* Ag₂CuAl₂ in #160: EAM (force field) B0 105 GPa
* RbBr in #160: PBEsol B0 14 GPa; vs measured: RbBr (Fm-3m): bulk modulus 16 GPa (4.2 K)
* MnAsSe in P21/c: PBEsol B0 128 GPa
* Rb₂CaZn₂Se₂S₂ in #8: PBEsol B0 29 GPa
* sylvite (KCl): AM05 B0 16 GPa; vs measured: bulk modulus 17.4 GPa (rocksalt, 293 K)
* Mg₅Pt₂ in #15: PBEsol B0 65 GPa
* ZrTiN in C2/m: PET-OMat-S (machine-learned potential) B0 147 GPa
* YPdAs in #186: PBEsol B0 112 GPa
* ZrNi5B2 in Immm: PBEsol B0 242 GPa
* AgAuIn₂Te₈ in #2: PBEsol B0 48 GPa
* CaAuZn3 in I4mm: PBEsol B0 71 GPa
* NbNi₂Al in #123: MACE-MPA-0 (machine-learned potential) B0 197 GPa
* ZnAl₂SeTe₃ in #1: PBEsol B0 35 GPa
* Sc5Pt4Zn in P4/mmm: PBEsol B0 132 GPa
* Fe₂Co₅Ni₃ in #156: EAM (force field) B0 164 GPa
* MgY₂Pd₃ in #123: MACE-MPA-0 (machine-learned potential) B0 85 GPa
* Pd₄Cu₃In₂ in #12: HSE06 B0 136 GPa
* WPt12 in Im-3: EAM (force field) B0 225 GPa
* Sr₂Pd₃CuZn₄ in #115: PBEsol B0 78 GPa
* TaAs₂ in #139: PBEsol B0 159 GPa
* Zr3Rh2PdAlIn2 in Amm2: PBEsol B0 143 GPa
* Ga₅As₃Se₃ in #25: HSE06 B0 49 GPa
* TaNb2Mo3 in Cmmm: PBEsol B0 236 GPa
* MnFe₂CoNi₂ in #99: MEAM (force field) B0 181 GPa